First-principles data

With hybrid DFT (HSE06), we obtain for Se$_{\mathrm{Sb}}$ in ordered In$_{0.25}$Al$_{0.75}$P$_{0.5}$Sb$_{0.5}$ (Cmm2) (1 out of 8) a computed maximum gap around the Fermi energy of 0.798 eV and a computed energy gap between occupied and unoccupied states of 0.000 eV. With r2SCAN+D3(BJ)-ATM, we obtain for S$_{\mathrm{O}}$ (site 1 of 3) in La$_{2}$Si$_{2}$O$_{7}$ (C2/m) (1 out of 21) a computed maximum gap around the Fermi energy of 4.595 eV and a computed energy gap between occupied and unoccupied states of 4.595 eV. Calculations on O$_{\mathrm{N}}$ (next to 1 In, 3 Sc and 2 Y) in ordered YSc$_{1.5}$In$_{1.5}$N$_{4}$ (Cmm2) (1 out of 16) with hybrid DFT (HSE06) yield a computed maximum gap around the Fermi energy of 2.317 eV and a computed energy gap between occupied and unoccupied states of 0.000 eV. With hybrid DFT (HSE06), we obtain for In substituting for Pb in PbTi3O7 (P21/m) (1 in 4) (remark: doubtful: a hybrid seldom loses a moment, so this one has probably kept a false state from its start) a computed maximum gap around the Fermi energy of 2.829 eV, a computed energy gap between occupied and unoccupied states of 0.000 eV, a total spin moment per cell of 0.001 μ_B and a largest on-site spin moment of 0.199 μ_B. Calculations on Ga substituting for Cd in Cs2CdI4 (P21/m) (1 in 4) with hybrid DFT (HSE06) yield a computed maximum gap around the Fermi energy of 1.967 eV, a computed energy gap between occupied and unoccupied states of 0.927 eV, a total spin moment per cell of 1 μ_B and a largest on-site spin moment of 0.297 μ_B. Calculations on neutral Au$_{\mathrm{Cs}}$ in Cs$_{2}$AuCuSe$_{2}$ (cesium gold copper selenide) (C2/m) (supercell of 36 atoms) with hybrid DFT (HSE06) yield a computed maximum gap around the Fermi energy of 2.529 eV and a computed energy gap between occupied and unoccupied states of 2.529 eV. With PBE0-1/3, we obtain for Hg3Se2Te (Pmm2) a computed maximum gap around the Fermi energy of 0.834 eV and a computed energy gap between occupied and unoccupied states of 0.834 eV. With hybrid DFT (HSE06), we obtain for Ru substituting for Lu in M-type LuTaO4 (C2/c) (1 in 4) a computed maximum gap around the Fermi energy of 2.463 eV, a computed energy gap between occupied and unoccupied states of 2.463 eV, a total spin moment per cell of 1 μ_B and a largest on-site spin moment of 0.745 μ_B. With hybrid DFT (HSE06), we obtain for Al$_{2}$BAs$_{3}$ (Imm2) a computed maximum gap around the Fermi energy of 1.416 eV and a computed energy gap between occupied and unoccupied states of 1.416 eV. With optB88-vdW, we obtain for Y$_{2}$MnSnO$_{6}$ (yttrium manganese tin oxide) (R3) a computed maximum gap around the Fermi energy of 1.107 eV and a computed energy gap between occupied and unoccupied states of 1.107 eV. With sX-LDA, we obtain for tetragonal scheelite BiVO4 (I41/a) a computed maximum gap around the Fermi energy of 3.236 eV and a computed energy gap between occupied and unoccupied states of 3.236 eV. Calculations on Al3PAsSb (P1) with DD-PBE0 yield a computed maximum gap around the Fermi energy of 1.170 eV and a computed energy gap between occupied and unoccupied states of 1.170 eV. Calculations on ordered CdS$_{0.25}$Se$_{0.5}$Te$_{0.25}$ (R3m) with hybrid DFT (HSE06) yield a computed maximum gap around the Fermi energy of 0.667 eV and a computed energy gap between occupied and unoccupied states of 0.667 eV. With HSEsol, we obtain for Mn$_{\mathrm{Cd}}$ in Cu$_{2}$CdSnTe$_{4}$ (copper cadmium tin telluride) (I-42m) (1 out of 4) (remark: doubtful) a computed maximum gap around the Fermi energy of 0.687 eV. With hybrid DFT (HSE06), we obtain for a neutral Se vacancy in BeZn3S2Se2 (Cmm2) (32-atom cell) a computed maximum gap around the Fermi energy of 3.083 eV and a computed energy gap between occupied and unoccupied states of 3.083 eV. Calculations on C substituting for N (next to 3 In, 2 Sc and 1 Y) in Y2ScInN4 (Pmm2) (1 in 16) with hybrid DFT (HSE06) yield a computed maximum gap around the Fermi energy of 0.991 eV and a computed energy gap between occupied and unoccupied states of 0.000 eV. Calculations on Rb$_{\mathrm{Ba}}$ in BaLa$_{2}$S$_{4}$ (barium lanthanum sulfide) (I-42d) (1 out of 4) with hybrid DFT (HSE06) yield a computed maximum gap around the Fermi energy of 2.794 eV, a computed energy gap between occupied and unoccupied states of 0.000 eV, a total spin moment per cell of 1 μ_B and a largest on-site spin moment of 0.124 μ_B. Calculations on neutral Ti$_{\mathrm{i}}$ in In$_{2}$TiO$_{5}$ (indium titanium oxide) (Cmcm) (supercell of 32 atoms) with TM yield a computed maximum gap around the Fermi energy of 1.351 eV and a computed energy gap between occupied and unoccupied states of 0.160 eV. Measurements on HgSe (F-43m) find a band gap of 0.0 eV (zero-gap material). Calculations on cinnabar-type HgSe with mBEEF yield a computed maximum gap around the Fermi energy of 1.130 eV and a computed energy gap between occupied and unoccupied states of 1.130 eV. Calculations on O$_{\mathrm{F}}$ (next to 8 F, 1 La, 1 Na and 2 Sr) in NaSrLaF$_{6}$ (sodium strontium lanthanum fluoride) (P3) (16.7% O-doped) with PBEsol+D3 yield a computed maximum gap around the Fermi energy of 4.508 eV and a computed energy gap between occupied and unoccupied states of 0.565 eV. With hybrid DFT (HSE06), we obtain for Cd$_{\mathrm{Y}}$ in SrYF$_{5}$ (strontium yttrium fluoride) (C2/c) (1 out of 4) a computed maximum gap around the Fermi energy of 5.089 eV, a computed energy gap between occupied and unoccupied states of 3.117 eV, a total spin moment per cell of 1 μ_B and a largest on-site spin moment of 0.480 μ_B. Measurements on undoped SnS1.2Se0.8 (alloy, P-3m1) find a band gap of 1.71 eV (300 K, piezoreflectance). With HSE06+D3(BJ), we obtain for a neutral S vacancy (site 1 of 3) in Sn5S6Se4 (P-3m1) (45-atom cell) a computed maximum gap around the Fermi energy of 1.252 eV and a computed energy gap between occupied and unoccupied states of 1.252 eV. Calculations on Bi substituting for Sb (site 4 of 4) in Ga5AlAs2Sb4 (Pmm2) (1 in 8) with hybrid DFT (HSE06) yield a computed maximum gap around the Fermi energy of 0.752 eV and a computed energy gap between occupied and unoccupied states of 0.752 eV. With hybrid DFT (HSE06), we obtain for neutral V$_{\mathrm{O}}$ (site 8 of 10) in ordered Ta$_{1.5}$Nb$_{0.5}$O$_{5}$ (P1) (supercell of 28 atoms) a computed maximum gap around the Fermi energy of 2.707 eV and a computed energy gap between occupied and unoccupied states of 1.241 eV.